Calculated properties

* eitelite Na2Mg(CO3)2: r2SCAN unit-cell edge length a 4.919 angstrom, unit-cell edge length c 16.216 angstrom [lab value: a = 4.942, c = 16.406 Å (single crystal, single-crystal X-ray diffraction)]
* NaAlGe (P4/nmm): B3LYP unit-cell edge length a 4.206 angstrom, unit-cell edge length c 7.417 angstrom [lab value: a = 4.164, c = 7.427 Å (diffraction)]
* NbIr (P4/mmm): LAK elastic stiffness c33 442 GPa, elastic stiffness c44 120 GPa, elastic stiffness c66 46.6 GPa
* Eu3Sb4S9 (Pnma): r²SCAN+rVV10 energy required to separate the solid into free neutral atoms 4.03 eV/atom
* CsGdZnTe3 (Cmcm): BLYP (remark: in its own antiferromagnetic order) net magnetic moment μ 0.00 μB/atom
* 1T-platinum disulfide: vdW-DF2 formation energy per atom -0.38 eV/atom [lab value: formation enthalpy = -108.8 kJ/mol]
* α-niobium dioxide (I4_1/a): revPBE+D3 isotropic modulus of rigidity 80.7 GPa, Young's modulus (isotropic average) 216 GPa, orientation-averaged Poisson's ratio 0.336, elastic stiffness c11 366 GPa, elastic stiffness c12 111 GPa, elastic stiffness c13 166 GPa [lab value: shear modulus = 97.19 GPa (tetragonal, 296 K, Hill average from single-crystal constants, ultrasonic pulse), Poisson's ratio = 0.318 (tetragonal, 298 K, Hill average from single-crystal constants, ultrasonic pulse), C11 = 433 GPa (low-temperature phase (distorted rutile), single crystal, low temperature), C12 = 93 GPa (single crystal, 293 K), C13 = 171 GPa (low-temperature phase (distorted rutile), single crystal, low temperature)]
* rock-salt rubidium chloride (Fm-3m): revPBE average volume per atom 40.7 A^3/atom [lab value: volume = 35.63 Å³/atom (diffraction)]